Within DFT-LDA, MgSc2HfO6 (R-3) (remark: doubtful: it includes the strain energy of another functional's geometry) is found to have a formation energy of -3.69 eV/atom.
Within DFT (PBEsol), SnNiIn (F-43m, #216) is found to have a bulk modulus of 94 GPa.
Al2GaSb3 (I-4m2, #119) (at 1.5 GPa) was studied in sX-LDA, where its volume equals 27.3 Å³/atom.
rock salt GaN (Fm-3m, #225) (+2% uniaxial strain along [001], other dimensions held) was studied in GFN1-xTB (tight binding), where its energy relative to the unstrained cell equals 2.824 meV/atom and its uniaxial stress, positive in tension equals 3.884 GPa.
HfAs2O6F2 (P-3m1, #164) was studied in DFT (PBEsol), where its calculated band gap equals 3.80 eV.
Experimentally, Cd2Ba3Sb4 (C2/m) has a volume of 34.31 Å³/atom (120 K, diffraction). Within LDA+U, Cd2Ba3Sb4 (C2/m, #12) is found to have a volume of 32.7 Å³/atom.
Ti2Cr (Cmcm) (at 4 GPa) was studied in HSE06 hybrid DFT, where its density of states within about 0.2 eV of the Fermi level equals 0.860 states/eV per atom.
Within MACE-MPA-0+D3(BJ) (machine-learned potential), AgScSr2O4 (P4/mmm, #123) is found to have an elastic constant C44 of 5.57 GPa and a Poisson's ratio (Hill average) of 0.356.
Within LC-ωPBE, HfSn2O6 (P-31m) (-1.2% uniaxial strain along [0001]) is found to have a calculated band gap of 10.61 eV.
Within DFT (PBEsol), In2GeBr2I2 (C2/m) is found to have a mean electron effective mass of 0.49 m_e.
Within vdW-DF3-opt2, RbKF4 (Cmmm, #65) (remark: doubtful: the average over energy may be far from the value at the Fermi level itself, and can even change the other way) is found to have a density of states within about 0.4 eV of the Fermi level of 0.884 states/eV per atom.
Within r2SCAN meta-GGA, Nb2W5 (R-3m) is found to have a density of 15.97 g/cm³, a mean distance to the nearest neighbour of 2.740 Å, a lattice constant a of 4.525 Å, a lattice constant c of 19.43 Å and a mean distance from the Nb site to its 8 nearest neighbours of 2.786 Å.
Within TM, MgLa3N (P4/mmm, #123) (remark: doubtful: it includes the strain energy of another functional's geometry) is found to have a formation energy of -0.62 eV/atom.
ZnMgCa4P2As2 (Cm, #8) was studied in DFT (PBEsol), where its longitudinal speed of sound in a polycrystal equals 5.399 km/s, its transverse speed of sound in a polycrystal equals 3.163 km/s and its elastic Debye temperature equals 366.9 K.
anti-ThCr2Si2-type BiGd2O2 (-0.5% uniaxial strain along [001]) was studied in DFT (PBEsol) (remark: without LO-TO splitting), where its highest zone-center phonon frequency equals 505 cm-1.
Mo2B3 (Imm2, #44) was studied in r2SCAN meta-GGA, where its formation energy equals -0.39 eV/atom.